rhombohedral In2NAs in R3m, rhombohedral | PBE | lattice constant a: 3.927 Å | lattice constant c: 20.02 Å | density: 5.934 g/cm³ | mean distance to the nearest neighbour: 2.322 Å | shortest distance from N to its first shell of neighbours: 2.185 Å | longest distance from N to its first shell of neighbours: 2.338 Å
tetragonal ThPt2Ge2 in P4/nmm, tetragonal, -1% (001) biaxial strain | r2SCAN | lattice constant a: 4.344 Å | lattice constant c: 10.03 Å | density: 13.47 g/cm³ | mean distance to the nearest neighbour: 2.645 Å | shortest distance from Pt to its first shell of neighbours: 2.455 Å | longest distance from Pt to its first shell of neighbours: 2.546 Å
trigonal SnMoSeTe3 in P3m1, trigonal | rev-vdW-DF2 | lattice constant a: 3.609 Å | lattice constant c: 14.45 Å | density: 6.894 g/cm³ | mean distance to the nearest neighbour: 2.821 Å
Hf3ZrO8 in Pmm2, +2% uniaxial strain along [010] | PBE | lattice constant a: 3.555 Å | lattice constant b: 7.337 Å | lattice constant c: 5.236 Å | density: 9.177 g/cm³ | mean distance to the nearest neighbour: 2.065 Å | shortest distance from O to its first shell of neighbours: 2.053 Å
cubic Ca2AuN in Fm-3m, cubic, at p = 2.5 GPa | r2SCAN | lattice constant a: 6.642 Å | density: 6.599 g/cm³ | mean distance to the nearest neighbour: 2.876 Å | shortest distance from Ca to its first shell of neighbours: 2.876 Å | longest distance from Ca to its first shell of neighbours: 2.876 Å | change in volume: -3.240 %
trigonal KAgBr2 in P-3m1, trigonal, -1.5% (0001) biaxial strain | PBEsol | lattice constant a: 4.172 Å | lattice constant c: 7.329 Å | density: 4.611 g/cm³ | mean distance to the nearest neighbour: 2.946 Å | shortest distance from K to its first shell of neighbours: 3.215 Å | longest distance from K to its first shell of neighbours: 3.665 Å
cubic CrCo2Si in Fm-3m, cubic | PBEsol | lattice constant a: 5.580 Å | density: 7.568 g/cm³ | mean distance to the nearest neighbour: 2.416 Å
monoclinic Sr2HfRuO6 in C2/m, monoclinic, -1% (100) biaxial strain | PBEsol | lattice constant a: 9.753 Å | lattice constant b: 5.570 Å | lattice constant c: 5.616 Å | density: 7.323 g/cm³ | mean distance to the nearest neighbour: 2.083 Å | shortest distance from O to its first shell of neighbours: 1.956 Å
tetragonal Cs2HgF4 in I4/mmm, tetragonal, -3% (001) biaxial strain | LDA | lattice constant a: 4.401 Å | lattice constant c: 14.42 Å | density: 6.451 g/cm³ | mean distance to the nearest neighbour: 2.400 Å | shortest distance from Cs to its first shell of neighbours: 2.818 Å | longest distance from Cs to its first shell of neighbours: 3.117 Å [experimental value: unstrained Cs2HgF4 (I4/mmm): a = 4.625 Å (single crystal, single-crystal diffraction)]
rhombohedral LiHTa2O6 in R3, rhombohedral | PBE | lattice constant a: 5.126 Å | lattice constant c: 15.25 Å | density: 6.689 g/cm³ | mean distance to the nearest neighbour: 1.811 Å
hexagonal Hf4AlN3 in P6_3/mmc, hexagonal, +0.5% (0001) biaxial strain | PBE | lattice constant a: 3.212 Å | lattice constant c: 24.72 Å | density: 11.77 g/cm³ | mean distance to the nearest neighbour: 2.338 Å | shortest distance from Al to its first shell of neighbours: 2.947 Å | longest distance from Al to its first shell of neighbours: 3.212 Å
HfGeSi2O8 in I-4m2, +0.8% biaxial strain in the (001) plane | PBE | lattice constant a: 6.497 Å | lattice constant c: 5.998 Å | density: 5.710 g/cm³ | mean distance to the nearest neighbour: 1.715 Å | shortest distance from O to its first shell of neighbours: 1.633 Å | longest distance from O to its first shell of neighbours: 1.655 Å